{"compound": "InAu2Pd", "space_group": "P4/mmm", "method": "vdW-DF-C09", "cell volume per atom [Å³ per atom]": 17.4}
{"compound": "wolframite-type InVO4", "space_group": "P2/c", "system": "-3% biaxial strain in the (001) plane", "experiment": "unstrained InVO4 (Cmcm): highest zone-centre phonon = 918 cm⁻¹ (Raman)", "method": "r2SCAN", "remark": "without LO-TO splitting", "maximum zone-center phonon frequency (no LO-TO splitting) [cm-1]": 866}
{"compound": "ZnLiNaS2", "space_group": "P3m1", "experiment": "ZnLiNaS2 (alloy, P-3m1): band gap = 3.41 eV (UV-Vis transmission)", "method": "WC", "theoretical minimum vertical band gap [eV]": 1.787}
{"compound": "ScMg4Sr", "space_group": "F-43m", "system": "uniaxial strain ε = +1.6% along [110]", "method": "r²SCAN+D3(BJ)", "density of electronic states g(E) within roughly 0.2 eV on either side of the Fermi level [states/eV per atom]": 0.733, "total energy per atom referenced to zero strain [meV atom⁻¹]": 1.275, "longitudinal stress in uniaxial tension (+) or compression (−) [GPa]": 0.941}
{"compound": "ordered Ta0.5Nb0.5Co3", "space_group": "Fm-3m", "system": "ε_biax = +3% in the (110) plane", "method": "vdW-DF3-opt2", "cell volume per atom [Å³ per atom]": 12.2}
{"compound": "Co7Mn", "space_group": "Fm-3m", "method": "MEAM (force field)", "Voigt–Reuss–Hill shear modulus [GPa]": 80.26, "modulus of elasticity (Hill average) [GPa]": 211.5, "elastic stiffness c11 [GPa]": 271.3, "elastic stiffness c12 [GPa]": 153.9, "elastic stiffness c44 [GPa]": 98.99, "ν_VRH": 0.317}
{"compound": "ordered GaP0.6As0.4", "space_group": "C2", "method": "GFN1-xTB (tight binding)", "cell volume per atom [Å³ per atom]": 23.0}
{"compound": "ordered CdBr0.25Cl1.75", "space_group": "Pm", "method": "r²SCAN+D3(BJ)", "electron band mass [m_e]": 0.37}
{"compound": "ordered VW0.5Mo0.5", "space_group": "Fm-3m", "system": "pressurized to 6 GPa", "method": "HSEsol", "theoretical E_gap [eV]": 0.00}
{"compound": "Na2BrF", "space_group": "P4/mmm", "method": "MS2", "theoretical E_gap [eV]": 5.15}
{"compound": "SnHgCuAgS4", "space_group": "I-4", "system": "ε_biax = +0.5% in the (100) plane", "method": "HSE06", "theoretical E_gap [eV]": 0.82}
{"compound": "Ba3SrTaNbSe9", "space_group": "P3m1", "method": "PBEsol", "cell volume per atom [Å³ per atom]": 30.3}